First-principles data

1. K2AgIrCl6 in P-3m1, +1% uniaxial strain along [1-100], other dimensions held: Hartree-Fock (remark: without LO-TO splitting) highest optical phonon frequency at Γ 315 cm-1
2. NaY2AgSe4 in P2/m, No. 10, -3% axial strain along [010] at fixed cross-section: HSE06 mean distance to the closest neighbouring atom 2.856 Å, smallest first-neighbour distance of selenium 2.828 Å, distance from selenium to the furthest atom in its first coordination sphere 2.998 Å
3. In3AlN4 in Pm, No. 6: MACE-MPA-0 (machine-learned potential) cell volume per atom 14.6 Å³/atom
4. PtAg3 in C2/m, No. 12: HISS lowest zone-centre optic mode frequency (negative when imaginary) 75.77 cm-1
5. zinc blende cupric oxide, under uniaxial strain of -2.4% in the [110] direction: HISS (remark: doubtful: the cells may differ in a second way, such as a distortion that only some of them made, so their differences needn't come from the stated change) average DOS within approximately ±0.2 eV of the Fermi level 0.369 states/eV per atom, ⟨v_F⟩ 4.881 10⁵ m/s, total energy per atom referenced to zero strain -30.68 meV atom⁻¹, σ (uniaxial, tension positive) 13.44 GPa
6. Sc2C in R-3m, on the lattice of Y2C: LDA average DOS within approximately ±0.2 eV of the Fermi level 1.300 states/eV per atom, ⟨v_F⟩ 1.884 10⁵ m/s
7. WNbS2Se2 in P3m1: PBEsol+SOC average DOS within approximately ±0.2 eV of the Fermi level 0.480 states/eV per atom
8. Rb5Li3O4 in P-43m, No. 215: PBEsol m_e* 0.40 m_e
9. SrIn2P2 in R-3m, No. 166: PET-OMat-S+D3(BJ) (machine-learned potential) G_VRH 26.48 GPa, aggregate Young's modulus Y (VRH) 68.43 GPa, single-crystal elastic constant C11 105.1 GPa, single-crystal elastic constant C12 25.10 GPa, single-crystal elastic constant C13 33.82 GPa, single-crystal elastic constant C33 98.42 GPa
10. ZnInF6 in R-3, No. 148, under +1.8% shear between [0001] and [1-100]: HSE06 lowest zone-centre optic mode frequency (negative when imaginary) 42.25 cm-1
11. Ag2Ni3As in R-3m, No. 166: MACE-MPA-0 (machine-learned potential) formation energy per atom 0.00 eV/atom
12. tetragonal PbTiO3 in P4mm: r2SCANh calculated VBM–CBM gap 2.88 eV
13. SnHgSe2 in P63mc, No. 186: LDA calculated VBM–CBM gap 0.00 eV
14. Sr2In2O5 in P4/mmm, No. 123: AM05 lowest zone-centre optic mode frequency (negative when imaginary) -113.9 cm-1
15. 3R-LaCuO2: r2SCAN+D3(BJ)-ATM+SOC cell volume per atom 18.0 Å³/atom; vs lab value: volume = 18.10 Å³/atom (diffraction)
16. Cd3Zn4S7 in R3m: SevenNet-l3i5 (machine-learned potential) (remark: without LO-TO splitting) highest optical phonon frequency at Γ 315 cm-1